Calculated properties

LiNbO3-type zinc metagermanate (R3c), temperature: 300, bands: hse06, carriers: electrons, doping: 19 | derived from HSE06 and from r²SCAN's bands fitted to HSE06's (with spin-orbit coupling) | bandgap calculated with spin–orbit coupling (SOC) 3.71 eV
trigonal Bi₂Mg₂Te₅ (P3̄m1), carriers: electrons, per-atom: 0.1 | r²SCAN | SC transition temperature (r2SCAN, electron-doped, 0.1 e⁻/atom) 8.7 K | superconducting critical temperature Tc at an electron doping of 0.1 per atom (anisotropic theory, r2SCAN) 8.8 K | r2SCAN λep at 0.1 e⁻/atom doping 1.85 | ω_log (r2SCAN, electron doping of 0.1 e/atom) 4.6 meV
IrAsS (Pca21) | r²SCAN+rVV10 | incompressibility 189 GPa
orthorhombic PtGe₄ (Ccce) | r²SCAN, for the best-conducting or the mean polarisation (remark: above a zero of ε1 at 0.33 eV that is too damped to count) | first plasmon energy Ep (best-conducting or mean polarisation) 18.07 eV
SrIrO4 (Cm) | r²SCAN | maximum local magnetic moment 0.33 μ_B | magnetization 0.04 T
phenacite-type germanium(IV) nitride, temperature: 300 | Boltzmann equation in r²SCAN | average κL at 300 K (BTE, r2SCAN) 59.12 W/m·K | r2SCAN phonon thermal conductivity κph in the direction of poorest heat conduction at 300 K 37.03 W/m·K | r2SCAN anisotropy ratio (max/min) of the lattice thermal conductivity κL at 300 K 2.8 | average frequency-normalised phonon broadening at 300 K at the r2SCAN level 0.2 % | Wigner coherence term as a fraction of the total lattice thermal conductivity at 300 K (r2SCAN, Boltzmann transport) 0.32 %
tetragonal Mn₄FeAs₄ (I4/m) | r²SCAN | cell volume per atom 16.8 Å^3/atom
cubic Li₃Nb₄Ru₃RhSn₄ (P4̄3m), temperature: 300, mass of: Sn, mass: 72.6 | Boltzmann equation in PET-MAD, on a structure that the potential relaxed and DFT didn't, with Sn's mass set to 72.6 | direction-averaged lattice thermal conductivity κ_lat at 300 K from the phonon BTE with a machine learning potential and one element's atomic mass altered 6.37 W/m·K | largest eigenvalue of the κl tensor at 300 K (Peierls–Boltzmann equation, machine-learned force field, mass of one species rescaled) 6.37 W/m·K | phonon thermal conductivity κph in the lowest-κ direction at 300 K, from the Boltzmann equation with an ML potential and a modified mass for one element 6.37 W/m·K | MLIP-BTE phonon thermal conductivity anisotropy factor (highest/lowest direction) at 300 K with one element's atomic mass modified 1.00 | average isotopically pure lattice thermal conductivity at 300 K (BTE, machine-learning potential, atomic mass of one element changed) 6.49 W/m·K | mean frequency-normalised phonon broadening at 300 K from Boltzmann transport using an ML force field with one element's atomic mass artificially changed 0.83 %
NaMoO2 (P-1), temperature: 900, bands: hse06, carriers: electrons, doping: 19 | AMSET without the carriers' screening of phonons (r²SCAN's bands fitted to HSE06's, with spin-orbit coupling) | electron mobility at 900 K (AMSET) 2 cm²/Vs | electron drift mobility along the second-best axis at T = 900 K from AMSET 1 cm²/Vs | POP share of the total electron scattering rate at 900 K (pure crystal) 93 % | electron POP scattering rate at 900 K (undoped crystal) 360.3 per ps | μe (n = 10¹⁹ cm⁻³, 900 K, AMSET) 2 cm²/Vs | electron conductivity σn at 900 K (10¹⁹ electrons/cm³, AMSET) 3 S/cm
hexagonal NiHf₃Se₆ (P6₃cm) | r²SCAN+rVV10 | theoretical energy gap 0.25 eV
tetragonal CuCd₂GaTe₄ (I4̄) | r²SCAN+rVV10 | shear modulus 19 GPa | modulus of elasticity in tension 51 GPa
cubic Ca₂InPb (Fm3̄m) | r²SCAN | E_f -0.60 eV/atom
orthorhombic CsAu₂ (Pmma), (110) surface plane | r²SCAN+rVV10 | WF 2.90 eV
Y7O6F9 (Pc), temperature: 300 | HSE06 | lattice thermal conductivity (LTC) along the highest-LTC direction, HSE06-BTE, 300 K 2.48 W/m·K | mean phonon thermal conductivity κph at 300 K for isotopically pure material (Boltzmann transport, HSE06) 2.06 W/m·K | HSE06-BTE ratio of four-phonon to total scattering for heat-conducting modes at T = 300 K 8.0 % | κ-weighted median phonon MFP (HSE06, BTE, 300 K) 6.5 nm | phonon thermal conductivity along a at 300 K from the BTE with HSE06 force constants 1.86 W/m·K | κL along b at 300 K (BTE, HSE06) 1.84 W/m·K
Pd6ThO8 (Fm-3m) | SCAN | cell volume per atom 15.2 Å^3/atom
NiBe3Al2 (P63/mmc) | r²SCAN | cell volume per atom 10.4 Å^3/atom
CsLiZn2Br6 (P1) | r²SCAN, static, by perturbation theory | static powder SHG coefficient 1.78 pm/V | directional maximum of static d_SHG for like polarizations 2.86 pm/V
tetragonal tantalum dioxide (TaO₂) (I4₁/amd) | r²SCAN | net magnetic moment μ 0.00 Bohr magnetons per atom
CaScAsSe (R3m), temperature: 300 | r²SCAN | LTC in the direction of easiest heat flow at 300 K from the phonon Boltzmann equation at the r2SCAN level 9.14 W/m·K | isotopically pure average lattice thermal conductivity at 300 K (r2SCAN, BTE) 9.06 W/m·K | four-phonon (4ph) share of scattering among the phonons responsible for heat transport at 300 K from the Peierls–Boltzmann equation in r2SCAN 8.8 % | Λ at κ_cum/κL = 0.5 (r2SCAN phonon BTE, 300 K) 23.8 nm | BTE-calculated LTC along the a axis at 300 K using r2SCAN 9.14 W/m·K | r2SCAN lattice thermal conductivity κL in the b direction at 300 K from the phonon Boltzmann equation 9.14 W/m·K
cubic K₂Ge₂O₃ (I2₁3), (301) surface plane | r²SCAN (remark: may be polar) | specific surface energy 0.58 J/m2
Lu2Cu2O5 (Pna21) | r²SCAN, at 300 K with vibrations | r2SCAN volume at 300 K including vibrational effects 12.57 Å^3/atom [observed: volume = 12.50 Å³/atom (diffraction)]
rhombohedral Li₅Nb₅Rh₅Tl₂In₃ (R3m) | r²SCAN+rVV10 | net magnetic moment μ 0.00 Bohr magnetons per atom
W4O7 (Fd-3m), temperature: 300 | Boltzmann equation in r²SCAN+U | r2SCAN+U average phonon linewidth-to-frequency ratio at 300 K 1.1 %
tetragonal RbBaSr₃MgSbTe₄ (P4/nmm), (112) surface plane | r²SCAN | specific surface energy 0.38 J/m2
monoclinic CoCrB₂O₆ (C2/c) | r²SCAN+U | incompressibility 219 GPa
orthorhombic Sr₂WO₅ (P2₁2₁2₁) | r²SCAN+U | formation energy with respect to competing phases 10 meV/atom
tetragonal praseodymium orthovanadate (I4₁/amd) | r²SCAN+U | incompressibility 124 GPa
hexagonal Li₂CaNb₄O₈ (P6̄2m) | HSE06 | net magnetic moment μ 0.00 Bohr magnetons per atom
LiZrPdIn (F-43m) | r²SCAN | incompressibility 113 GPa
orthorhombic Ba₂WO₅ (Cmc2₁) | r²SCAN | hydrostatic piezoelectric strain constant 21.9 pC/N | minimum principal piezoelectric strain coefficient for a field along the polar axis -18.0 pC/N | largest shear piezoelectric strain constant 34.6 pC/N | maximum thickness-shear electromechanical coupling coefficient k² 9.9 %
Mg3ZnSi3As6Te (R3) | r²SCANh | total (electronic + ionic) dielectric constant 10.6
Sc2NbMo2C4H (R3m) | PBEsol | net magnetic moment μ 0.00 Bohr magnetons per atom